formula  space group  case  theory  remark  result  experiment
GaAl$_5$In$_2$Te$_4$S$_4$  Cm  -  PET-OMAD-S+D3(BJ) (machine-learned potential)  -  V/N 25 Å3/atom  -
ZnBeTe$_2$  Pna2$_1$  -  MACE-MPA-0 (machine-learned potential)  -  V/N 26 Å3/atom  -
B1 lithium chloride  -  -  r²SCAN  -  calculated VBM–CBM gap 7.4 eV  band gap = 9.4 eV
copper selenophosphate  Pmn2$_1$  +1% axial strain in the [100] direction  evGW0@r2SCAN  doubtful: the result may owe much to the strain of another method's geometry  calculated VBM–CBM gap 0.7 eV  unstrained Cu3PSe4 (Pmn21): band gap = 1.35 eV (optical band gap)
FeSc$_3$O$_6$  R$\bar{3}$  -  r²SCAN  not the ground state  magnetization M 0.5 μ_B/atom  -
MoSnS$_2$Se$_2$  C2/m  -  HSE  -  average DOS within approximately ±0.2 eV of the Fermi level 0.439 states/eV per atom  -
Sn$_5$CdTe$_6$  C2/m  (001) in-plane biaxial strain of +1%  BLYP  -  energy relative to the unstrained structure 1.213 meV atom⁻¹; average in-plane stress (tensile positive) 0.552 GPa  -
CuGe2O5  P-1  -  HSE  -  magnetization M 0.1 μ_B/atom  -